LuYN2 in P-6m2, at 5 GPa | PW91+U | mean atomic volume 16.0 Å³/atom
t-ZrO₂, +1% uniaxial deformation along [001] | PBEsol | electron band mass 0.78 m0
trigonal Ba₃CdTa₂O₉ in P3̄m1, No. 164, (0001) in-plane biaxial strain of +1.5% | PBE | electron band mass 0.98 m0
TiBr₃, isolated sheet, biaxially strained in plane by -0.75% | PBEsol | maximum local spin moment 0.736 μ_B | strain-induced change in total energy 0.956 meV atom⁻¹ | mean in-plane 2D stress (positive = tensile) -0.299 N/m
Au7Cu3 in C2 | SevenNet-l3i5 (machine-learned potential) (remark: without LO-TO splitting) | highest-frequency Γ mode without LO–TO splitting 178 cm^-1
kappa-Al₂O₃, (001) in-plane biaxial strain of +1% | PBEsol | strain-induced change in total energy 2.390 meV atom⁻¹ | average in-plane normal stress (+ tensile, − compressive) 4.188 GPa
rhombohedral In₂GaAlO₆ in R3, No. 146, (112̄0) in-plane biaxial strain of +1% | SevenNet-l3i5 (machine-learned potential) | mean atomic volume 11.3 Å³/atom
orthorhombic TiTaC₂ in Pmm2, No. 25 | PBEsol | calculated band gap 0.00 eV
ZnAl₂O₄ spinel in Fd3̄m, No. 227, (001) in-plane biaxial strain of +1.2% | PBEsol | strain-induced change in total energy 2.185 meV atom⁻¹ | average in-plane normal stress (+ tensile, − compressive) 3.225 GPa
monoclinic CdSnO₂ in Pm, No. 6 | PBE | mean atomic volume 17.9 Å³/atom
lacunar spinel V₄AlS₈ in F4̄3m, No. 216 | r2SCAN | density of electronic states g(E) within roughly 0.4 eV on either side of the Fermi level 0.272 states/eV per atom | maximum local spin moment 1.277 μ_B
monoclinic Mn₃NiCu₂Al₆ in P2/m, No. 10, under an applied pressure of 6 GPa | PBE | density of electronic states g(E) within roughly 0.4 eV on either side of the Fermi level 0.457 states/eV per atom | spin polarization around the Fermi energy -22.25 % | maximum local spin moment 2.032 μ_B
TaW4CN4 in P-6m2, +3% biaxial strain in the (0001) plane, other dimensions held | revPBE (remark: doubtful: the k-mesh, or the interpolation on it, may be too coarse) | density of electronic states g(E) within roughly 0.2 eV on either side of the Fermi level 0.429 states/eV per atom
SiGe in Pmm2, +3% biaxial strain in the (001) plane | Tersoff (force field) | strain-induced change in total energy 17.06 meV atom⁻¹ | average in-plane normal stress (+ tensile, − compressive) 4.142 GPa
monoclinic SnGe₃Si₂N₈ in Pm, No. 6, -1.5% uniaxial deformation along [100] | PBEsol | strain-induced change in total energy 1.573 meV atom⁻¹ | longitudinal stress in uniaxial tension (+) or compression (−) -2.584 GPa
orthorhombic Rb₂MnO₂ in Pbcn, No. 60 | PBE+U | mean atomic volume 20.7 Å³/atom
rhombohedral Bi₃Sb in R3m, No. 160 | PBEsol+D3(BJ) (remark: without LO-TO splitting) | highest-frequency Γ mode without LO–TO splitting 133 cm^-1
tetragonal Rb₂PdCl₄ in P4/mmm, No. 123 | PBE | theoretical density 2.893 g/cm³ | average distance from each atom to its closest neighbor 2.645 Å | lattice parameter along the a axis 7.349 Å | lattice constant c 4.455 Å | ⟨dNN⟩ (Rb site, 8-fold coordination) 3.433 Å; vs measured: a = 7.228, c = 4.34 Å (quoted from Marchée and van Rosmalen)
ZrTiN2Cl2 in Pmm2 | LDA | frequency of the lowest Γ-point optical mode (negative values denote imaginary frequencies) 83.51 cm^-1
orthorhombic CsCNS in Pnma, No. 62, (001) in-plane biaxial strain of -0.5% | PBEsol | lattice parameter along the a axis 7.892 Å | lattice constant b 6.200 Å | lattice constant c 8.280 Å | theoretical density 3.131 g/cm³ | average distance from each atom to its closest neighbor 1.783 Å | minimum distance from Cs to its nearest neighbors 3.119 Å; vs measured: CsCNS (Pnma): a = 7.978, b = 6.332, c = 8.332 Å (diffraction, on the paper's own axes); unstrained CsCNS (orthorhombic, Pnma): density = 2.98 g/cm³
tetragonal Sn₅MgS₆ in P4mm, No. 99 | HSE06@PBE | calculated band gap 0.57 eV
rhombohedral In₅ScN₆ in R3, No. 146 | GFN1-xTB (tight binding) | Voigt–Reuss–Hill shear modulus 27.89 GPa | VRH Young's modulus 74.88 GPa | C11 131.0 GPa | C12 72.21 GPa | C13 49.42 GPa | C33 115.8 GPa
monoclinic CrPS₄ in C2/m, No. 12, (001) in-plane biaxial strain of -1.5% | r2SCAN | net spin moment 0.50 μB per atom
Tl6Sb5Bi in P-4m2 | PET-OMAD-S (machine-learned potential) | mean atomic volume 37.2 Å³/atom